Computed values

crystal  symmetry  case  functional  remark  result  expt.
Al2 As3 Ga2 P1  P-4m2  +0.5% biaxial strain parallel to (001)  GFN1-xTB (tight binding)  -  energy relative to the unstrained cell 0.313 meV/atom; mean in-plane stress, positive in tension 0.434 GPa  -
arsenopyrite (FeAsS)  -  shear strain of +6.75% between the [100] and [010] directions  DFT (PBE)  doubtful  hole mass (harmonic mean over directions) 1.609 m_e  -
intermetallic Li3Ga  Fm-3m  uniaxial strain ∥ [111]: +1%  DFT (PBE)  -  volume 16.4 Å³/atom  -
thortveitite-type In2Ge2O7  -  under uniaxial strain of +2.4% in the [001] direction, other dimensions fixed  DFT (PBEsol)  -  mean electron effective mass 0.22 m_e  -
Ga2 S1 Se1  P63mc  -  r2SCAN+D3(BJ)  -  volume 23.0 Å³/atom  -
Re3B (rhenium boride)  Cmcm  -  LDA (VWN)  -  calculated band gap 0.00 eV  band gap = 0 eV (a metal, no gap)
rhombohedral GeSe  R3m  -  DFT (r2SCAN)  -  calculated band gap 0.54 eV  GeSe (orthorhombic, Pnma): band gap = 1.16 eV
NaAgF2 (sodium silver fluoride)  P4/mmm  -  BLYP  -  bulk modulus 53 GPa  -
Be1 Cd2 S2 Se1  P3m1  -  PET-OMat-S (machine-learned potential)  -  bulk modulus 57 GPa  -
Al1 B1 P2  P-4m2  -  DFT (PBEsol)  -  formation energy -0.25 eV/atom  -
CdHg3Br8 (cadmium mercury bromide)  P-42m  +2% biaxial strain parallel to (001)  SCAN  -  calculated band gap 1.70 eV  -
Mg4Zn3O7 (magnesium zinc oxide)  Imm2  +1% biaxial strain parallel to (010)  DFT (PBE)  doubtful  hole mass (harmonic mean over directions) 2.109 m_e  -
intermetallic Au3InSn4  P-3m1  -  DFT (PBEsol)  -  lattice constant a 4.376 Å; lattice constant c 23.28 Å; density 10.15 g/cm³; mean distance to the nearest neighbour 2.835 Å; shortest distance from Sn to its first shell of neighbours 2.791 Å; longest distance from Sn to its first shell of neighbours 3.511 Å  -
defect chalcopyrite CdGa2Se4  -  +2% biaxial strain parallel to (110)  DFT (r2SCAN)  -  hole mass (harmonic mean over directions) 0.378 m_e; energy relative to the unstrained cell 4.610 meV/atom; mean in-plane stress, positive in tension 1.499 GPa  -
Hf2ZrNbO8 (hafnium zirconium niobium oxide)  Amm2  -  MACE-MPA-0 (machine-learned potential)  -  formation energy -3.34 eV/atom  -
strontiofluorite (SrF2)  -  +1.5% biaxial strain parallel to (001)  SCAN  -  calculated smallest direct gap 7.231 eV  -
GeSi5N8  I-4  -1.5% biaxial strain in the (001) plane  SevenNet-l3i5 (machine-learned potential)  -  volume 9.9 Å³/atom  -
3R-CaSi2  -  -  DFT (PBE)  -  volume 22.6 Å³/atom  CaSi2 (P-3m1): volume = 22.25 Å³/atom (diffraction)
α-PbO2-type TiO2  -  +3% biaxial strain parallel to (010)  vdW-DF-cx  -  hole mass (harmonic mean over directions) 1.542 m_e; energy relative to the unstrained cell 20.77 meV/atom; mean in-plane stress, positive in tension 10.79 GPa  unstrained TiO2 (anatase, I41/amd): hole mass = 0.8 m_e (298 K)
I1 K1 Pt1 S6  P312  +1.5% biaxial strain parallel to (10-10)  DFT (PBEsol)  -  lattice constant c 7.507 Å; density 3.736 g/cm³; mean distance to the nearest neighbour 2.460 Å; shortest distance from Pt to its first shell of neighbours 2.345 Å; longest distance from Pt to its first shell of neighbours 2.352 Å; strain normal to the (10-10) plane -1.244 %  -
Na4V7NiO16 (sodium vanadium nickel oxide)  Pm  -  PBE+U  -  volume 10.6 Å³/atom  -
B1 O4 V1  I-4  under uniaxial strain of +1.6% in the [110] direction, other dimensions fixed  DFT (r2SCAN)  -  mean electron effective mass 2.64 m_e  -
ScAlP2 (scandium aluminum phosphide)  P3m1  at p = 2 GPa  DFT (PBE)  -  static dielectric constant 12.5  -
MgZn3O4 (magnesium zinc oxide)  R-3m  -  DFT (PBE)  -  elastic constant C33 287.6 GPa; elastic constant C44 56.17 GPa  -